Calculated properties

| formula | space group | system | theory | result | observed |
|---|---|---|---|---|---|
| calcium pyrovanadate | Pnma | - | r2SCAN+U | E_form -2.90 eV per atom | Ca2V2O7 (P-1): formation enthalpy -3083 kJ/mol (298 K, Kubaschewski's thermochemical tables) |
| VGa₃O₇ | R3m | - | DFT-r2SCAN | theoretical bandgap 3.72 eV | - |
| Tc₃Sc₅B₄ | Pmmm | - | DFT-r2SCAN | magnetization M 0.00 μB per atom | - |
| Cu2Si3B2S10 | C222 | - | DFT-r2SCAN | calculated density 3.07 g cm⁻³; energy above the lowest-energy combination of other phases 61 meV/atom; cohesive energy (E_coh) 4.30 eV per atom | - |
| ZnSb₂ | P2₁/c | - | DFT-HSE06 | E_form -0.12 eV per atom | - |
| Ga₁₂HgCs₄Sb₆P₄ | I-43m | temperature: 900, bands: hse06, carriers: electrons, doping: 19 | phonons at Γ and the response to a field (r2SCAN) | static permittivity entered in the AMSET transport calculation 17.4; polar phonon effective energy ħω_eff 22 meV | - |
| AgCdGaSiP2S2 | P-421m | - | DFT-r2SCAN | average volume per atom 21.6 Å³/atom | - |
| ZnMg₃₁O₃₂ | P4/mmm | - | DFT-r2SCAN | average volume per atom 9.3 Å³/atom | - |
| In(TeO3)F | P21/c | - | DFT-r2SCAN | average volume per atom 14.8 Å³/atom | volume 14.35 Å³/atom (293 K, diffraction) |
| TiBi₈F₆ | P4/nmm | - | HSE06 with independent particles, at long wavelengths | HSE06 independent-particle birefringence in the long-wavelength limit 0.929; static refractive index (HSE06, independent-particle approximation) 3.39 | - |
| Ag2MgTe2 | P42/nmc | - | HSE06 with spin-orbit coupling where it matters, over all directions | conduction-band effective mass 0.13 m₀ | - |
| NaAuAl2Te4 | I41/acd | temperature: 300 | Boltzmann equation in PET-MAD, on a structure that the potential relaxed and DFT didn't | MLIP-BTE fraction of phonon thermal conductivity arising from intermode tunneling at 300 K 50.65 %; relative weight of the four-phonon channel in the scattering of phonons that carry heat, from MLIP-based Boltzmann transport at 300 K 17.3 %; phonon mean free path at which the normalized cumulative κ_L reaches 0.5 (BTE with an MLFF, T = 300 K) 19.2 nm; BTE-calculated a-axis lattice thermal conductivity κ_L at T = 300 K using a machine learning potential (MLP) 0.29 W/(m K); lattice thermal conductivity along the b axis at 300 K from the Boltzmann transport equation with a machine-learning potential 0.29 W/(m K); κ_L,c(300 K) from MLIP + phonon BTE 0.31 W/(m K) | - |